Simulation summary

| crystal | space group | case | method | remark | result | expt. |
|---|---|---|---|---|---|---|
| monoclinic PtVS₂Te₂ | No. 10 | - | rev-vdW-DF2 | - | theoretical density 7.014 g/cm3; ⟨dNN⟩ 2.501 angstrom; unit-cell parameter a 6.031 angstrom; lattice parameter b 3.377 angstrom; c 6.595 angstrom; β (conventional cell) 94.75 ° | - |
| Ga3Al2As5 | I-4m2 | -1.5% uniaxial strain along [100] | PET-MAD-S 1.6 (machine-learned potential) | - | energy relative to the unstrained structure 1.904 meV atom⁻¹; uniaxial stress (tension positive) -1.707 GPa | - |
| cubic LaFeO3 | Pm-3m | - | TM | doubtful | energy difference ΔE with respect to the P4/mbm phase 4.020 meV atom⁻¹ | - |
| orthorhombic Ni₅CoFe | No. 44 | in the unit cell of FeNi₅Pt | DFT-PBEsol | - | net spin moment 1.07 μB per atom | - |
| hexagonal Sn₂Cr | No. 180 | +0.75% biaxial strain parallel to (0001) | DFT-r2SCAN | doubtful | mean atomic volume 22.7 Å3/atom | unstrained Sn2Cr (Fddd): volume 19.60 Å³/atom (diffraction) |
| monoclinic Ga₂MgSrBaP₄ | No. 8 | - | mBEEF | - | hole conductivity effective mass (directional harmonic mean) 0.619 mₑ | - |
| Co5Al | P-62m | -1% biaxial strain in the (0001) plane | EAM (force field) | - | mean atomic volume 10.6 Å3/atom | - |
| orthorhombic Fe₂CdO₄ | No. 74 | - | DFT-PBEsol | - | E_f -1.15 eV/atom | Fe2CdO4 (Fd-3m): formation enthalpy -1065 kJ/mol, or -1.5769 eV/atom (298 K) |
| YLuN2 | P-3m1 | - | DFT (LDA) | doubtful: it includes the strain energy of another functional's geometry | E_f -2.09 eV/atom | - |
| rock-salt NpS | - | - | DFT-PBEsol | - | mean atomic volume 19.6 Å3/atom | - |
| BaIrRh2In4 | R-3m | - | DFT-HSE06 | - | density of electronic states g(E) within roughly 0.2 eV on either side of the Fermi level 0.409 states/eV per atom; VRH shear modulus G 41.83 GPa; isotropic Young's modulus in the Voigt–Reuss–Hill (VRH) scheme 105.4 GPa; single-crystal elastic constant C11 171.9 GPa; single-crystal elastic constant C12 65.30 GPa; single-crystal elastic constant C13 36.76 GPa | - |
| ε-FeSi | P213 | -4.5% biaxial strain in the (110) plane, other dimensions held | HSEsol | - | calculated minimum direct band gap 1.378 eV | unstrained FeSi (cubic FeSi (B20), P213): smallest direct gap 0.07 eV (single crystal, 7 K, spectroscopic ellipsometry) |
| monoclinic PdNa₂O₃ | No. 12 | - | CAM-B3LYP | - | mean atomic volume 10.9 Å3/atom | - |
| cubic Na₂O | No. 227 | - | WC | - | mean atomic volume 40.6 Å3/atom | Na2O (Fm-3m): volume 14.25 Å³/atom (diffraction) |
| tetragonal Ga₂Te₅ | No. 87 | +3.38% [001]/[100] shear strain | DFT-r2SCAN | - | energy relative to the unstrained structure 1.889 meV atom⁻¹; shear stress τ 0.542 GPa | - |
| monoclinic C₆H₈N₂O₃ | No. 15 | under 1.5 GPa | r²SCAN+D3(BJ) | - | unit-cell parameter a 18.20 angstrom; lattice parameter b 3.460 angstrom; c 19.82 angstrom; theoretical density 1.687 g/cm3; ⟨dNN⟩ 1.097 angstrom; min. N–1NN distance 1.024 angstrom | C6H8N2O3 (C2/c): a = 18.747, b = 3.813, c = 20.481 Å (single crystal, 298 K, single-crystal X-ray diffraction, on the paper's own axes) |
| TiPt2S2Se4 | P-3m1 | +2% biaxial strain in the (0001) plane | vdW-DF-cx | - | mean atomic volume 20.9 Å3/atom | - |
| Ti2CuAl2 | I4mm | +2% biaxial strain in the (001) plane, other dimensions held | PET-MAD-S 1.6 (machine-learned potential) | - | energy relative to the unstrained structure 8.991 meV atom⁻¹; direction-averaged in-plane stress σip (positive for tension) 4.563 GPa | - |
| monoclinic C₁₀H₈As₃O₆Ta | No. 5 | - | HSE12 | - | calculated minimum direct band gap 2.799 eV | - |
| orthorhombic VTe₃ | No. 63 | under 0.5 GPa | r²SCAN+D3(BJ) | - | maximum distance from V to its first-shell neighbors 2.909 angstrom; dilatation ΔV/V -1.198 % | - |
| orthorhombic ZrHf₃O₈ | No. 38 | +1% biaxial strain parallel to (001) | PET-MAD-S 1.6 (machine-learned potential) | - | energy relative to the unstrained structure 4.096 meV atom⁻¹; direction-averaged in-plane stress σip (positive for tension) 5.802 GPa | - |
| Ti2Co3NiAl10 | Amm2 | -1.6% uniaxial strain along [010] | DFT-r2SCAN | - | mean atomic volume 13.4 Å3/atom | - |
| Ca4Ni4AlCd | Pmmm | - | PET-OMat-S (machine-learned potential) | - | compression modulus 54 GPa | - |
| InSb4S7 | P-3m1 | - | optPBE-vdW | - | mean atomic volume 25.2 Å3/atom | - |
| BaSc2Te4O12 | P-1 | -3.6% uniaxial strain along [100] | PET-OMat-S (machine-learned potential) | - | mean atomic volume 17.6 Å3/atom | - |
| rhombohedral ScGa₂B₂N₅ | No. 160 | in the unit cell of Ga₂AlB₂N₅ | DFT-HSE06 | - | calculated Eg 3.45 eV | - |
| tetragonal SnAlNb₄ | No. 97 | - | MS1 | - | E_f -0.08 eV/atom | - |
| SrTe3 | P-421m | - | GLLB-SC | - | hole conductivity effective mass (directional harmonic mean) 1.125 mₑ | - |
| tetragonal Zr₃Sr₄O₁₀ | No. 139 | +2% uniaxial deformation along [110], cell otherwise fixed | DFT-HSE06 | - | calculated minimum direct band gap 5.032 eV | - |
| Mg4GaSn5 | P4/mmm | +3% uniaxial strain along [110] | PET-OMAD-S (machine-learned potential) | - | mean atomic volume 23.0 Å3/atom | - |
| rhombohedral Ga₂BaGeO₆ | No. 148 | ordered, space group R3̄, 33% unlike pairs | DFT-r2SCAN | - | configurational energy relative to the ordered R3̄ structure containing 67% unlike pairs 84.51 meV atom⁻¹ | - |
| LaSbS | P4/nmm | - | PET-MAD-S 1.6 (machine-learned potential) | - | mean atomic volume 26.7 Å3/atom | - |